DFT results

Q: What does DFT (PBEsol) give for neutral hydrogen at an interstitial site in NbO-type WN (N-rich environment, 48 atoms per supercell)?
A: The defect formation energy is 0.4 eV.

Q: What does HSE06 hybrid DFT give for a selenium substitutional on phosphorus in Ca3BPO3 (space group P63/mmc) (site fraction 1/6) (remark: doubtful)?
A: The total spin magnetic moment of the cell is 0.500 Bohr magnetons and the maximum local spin moment is 0.015 Bohr magnetons.

Q: What does DFT-LDA give for a tin substitutional on carbon (site 2 of 2) in 4H-SiC (site fraction 1/36) (remark: doubtful: it includes the strain energy of another functional's geometry)?
A: The substitution energy is 7.6 eV.

Q: What does HISS give for CuAuTiHf(110) surface (space group P4mm) (11.6 Å thick layer)?
A: The E_vac − EF is 4.6 eV.

Q: What does r²SCAN+D3(BJ)-ATM+SOC give for neutral hydrogen at an interstitial site in InAgPd2Sc4 (space group R-3m) (32-atom simulation cell, with respect to the elemental phases) (remark: doubtful: it includes the strain energy of another functional's geometry)?
A: The defect formation energy is -0.3 eV.

Q: What does DFT-LDA give for the (110) surface of Zr2TiAu (space group P4/mmm) (8.8 Å film)?
A: The electronic density of states near the Fermi level (within about 0.2 eV) is 1.296 states/eV per atom.

Task: estimate the DFT (PBEsol) result for Zn6RuIrLa8 (space group Cmmm).
Answer: volume 24 Å³ per atom

Task: estimate the r2SCAN meta-GGA result for a gallium substitutional on germanium (site 4 of 6) in ordered Sn0.25Ge0.75 (space group P-6m2) (site fraction 1/36).
Answer: substitution energy 0.2 eV

Task: estimate the DFT (PBEsol) result for a neutral nickel vacancy in NiPtCo2Fe4 (space group P4/mmm) (32-atom simulation cell, with respect to the elemental phases).
Answer: defect formation energy 2.3 eV

Task: estimate the DFT (PBEsol) result for Al3CuY2(10-10) surface (space group P63/mmc) (9.5 Å thick layer).
Answer: electronic density of states near the Fermi level (within about 0.2 eV) 0.793 states/eV per atom

Task: estimate the PBEsol+DMFT result for a slab model of the (001) surface of VHfO4 (~10 Å slab cut parallel to {110} of the tetragonal parent structure, with Se occupying the outermost O sites).
Answer: maximum long-time d-shell magnetic moment in the paramagnetic phase 1.908 Bohr magnetons and largest equal-time local magnetic moment of any d shell 2.144 Bohr magnetons

Task: estimate the HSE06 hybrid DFT result for Nb2Ti2ZrN5(110) surface (space group I4mm) (8.7 Å thick layer) (remark: doubtful: it includes the strain energy of another functional's geometry).
Answer: surface formation energy 1.3 J/m2

Q: What does SG4 give for a two-dimensional (2D) nanosheet of TaNaBr6 (space group C2/m) (1-layer slab)?
A: The conduction band minimum below the vacuum level is 4.8 eV.

Task: estimate the HSE06 hybrid DFT result for a selenium substitutional on oxygen (site 4 of 6) in Ta2GeO6 (space group Cc) (site fraction 1/24).
Answer: calculated largest energy gap near the Fermi level 2.987 eV and calculated energy gap between occupied and unoccupied states 2.987 eV

Experimentally, undoped Cd4GeSe6 (Cc) has a band gap of 1.77 eV (single crystal, direct, photocurrent quantum yield spectra).
Q: What does HSE06 hybrid DFT give for an antimony substitutional on selenium (site 1 of 6) in Cd4GeSe6 (space group Cc) (site fraction 1/24) (remark: doubtful: the run may have ended in a false, metastable or unconverged electronic or spin state)?
A: The calculated largest energy gap near the Fermi level is 0.544 eV, the calculated energy gap between occupied and unoccupied states is 0.000 eV, the total spin magnetic moment of the cell is 0.000 Bohr magnetons and the maximum local spin moment is 0.000 Bohr magnetons.

Task: estimate the DFT (PBEsol) result for neutral helium at an interstitial site in RhWNb14 (space group Cmmm) (32-atom simulation cell, with respect to the elemental phases).
Answer: defect formation energy 3.2 eV

Experiment gives Ni (Fm-3m) a saturation moment per atom of 0.6 μB (bulk value).
Task: estimate the PBEsol+SOC result for Ni.
Answer: magnetic moment per atom 0.6 μ_B/atom

Q: What does PET-OMat-S (machine-learned potential) give for La2RhSe (space group R-3m)?
A: The lowest zone-center optical phonon frequency (negative if imaginary) is 70.19 1/cm.

Q: What does DFT (PBEsol) give for a neutral native nitrogen interstitial in Al4GaB3N8 (space group Cm) (48-atom simulation cell, with respect to the elemental phases) (remark: doubtful: the cell isn't fully relaxed)?
A: The defect formation energy is 1.8 eV.

In experiments on CuGaTe2 (I-42d), a = 5.994, c = 11.91 Å.
Task: estimate the HSE06 hybrid DFT result for chalcopyrite CuGaTe2 (space group I-42d).
Answer: lattice constant a 6.063 angstrom and cell length c 12.03 angstrom

Q: What does DFT (PBEsol) give for NbKCsFrO4 (space group I-4)?
A: The effective mass of electrons is 0.47 mₑ.

Q: What does r2SCAN meta-GGA give for a germanium substitutional on indium in CrVO4-type InPO4 (site fraction 1/6)?
A: The total spin magnetic moment of the cell is 1 Bohr magnetons and the maximum local spin moment is 0.288 Bohr magnetons.

Task: estimate the DFT (PBEsol) result for a neutral gold-on-aluminum antisite defect in Al3CuAu2Hf3 (space group P31m) (27-atom simulation cell, with respect to the elemental phases).
Answer: defect formation energy -0.2 eV

Task: estimate the EAM (force field) result for Pd3Pt4 (space group Immm).
Answer: arithmetic mean of the Voigt and Reuss shear moduli 64.71 GPa, aggregate Young's modulus Y (VRH) 179.9 GPa, Poisson's ratio (Voigt–Reuss–Hill average) 0.390, speed of sound (longitudinal, polycrystalline) 4.512 km/s, transverse elastic wave velocity in the polycrystal 1.915 km/s and Debye temperature from elastic wave velocities 262.6 K

Q: What does DFT (PBEsol) give for PbAg6Mg5 (space group C2/m)?
A: The electronic density of states near the Fermi level (within about 0.4 eV) is 0.274 states/eV per atom.

Q: What does HSE06 hybrid DFT give for Sn3Au2 (space group R-3c)?
A: The electronic density of states near the Fermi level (within about 0.2 eV) is 0.358 states/eV per atom.

Task: estimate the vdW-DF2 result for a neutral palladium vacancy (5-fold site) in SnGa4Pd3Ba2 (space group C222) (30-atom supercell).
Answer: electronic density of states near the Fermi level (within about 0.4 eV) 0.536 states/eV per atom

Task: estimate the DFT (PBEsol) result for Ti4Ta4W3 (space group C2/m).
Answer: volume 17 Å³ per atom

Task: estimate the AM05 result for Ru3Sr2O8(110) surface (space group C2/m) (10.8 Å thick layer).
Answer: magnetic moment per atom 0.0 μ_B/atom

Q: What does r2SCAN meta-GGA give for HfGeN2O(010) surface (space group Cc) (12.3 Å thick layer)?
A: The ionization potential (IP) is 5.0 eV.

Q: What does r2SCAN meta-GGA give for Y2OS2(001) surface (space group P21/c) (13.4 Å thick layer)?
A: The conduction band minimum below the vacuum level is 3.4 eV.

Q: What does HSE06 hybrid DFT give for a two-dimensional (2D) nanosheet of AlGeTe3 (space group Cmc21) (1-layer slab)?
A: The calculated E_gap is 0.0 eV.